How well do first-principles methods describe C18H16CoN6O2S2 (P-1)?

Volume. In the lab it is 10.66 Å³/atom (173 K, diffraction). Calculations give 10.21 Å³/atom with r2SCAN+rVV10.